Calculated properties

## orthorhombic LaTaO4
HSE06 results
maximum first-shell La–neighbour separation r_max: 2.973 Å

## BaTiO3 (C2221)
HSE06 results
cell volume per atom: 13 A^3/atom
observed: BaTiO3 (R3m): volume = 12.84 Å³/atom (diffraction)

## ordered In0.5Ga0.25Al0.25P (Cm), -2.4% (100) biaxial strain
PBEsol results
cell volume per atom: 22 A^3/atom

## FeNi2Te4 (C2/m), +3% biaxial strain in the (001) plane, other dimensions held
PBEsol+DMFT results
maximum PM-phase persistent d-shell moment: 1.732 μ_B
max. instantaneous d moment: 2.283 μ_B
quasiparticle mass enhancement: 2.442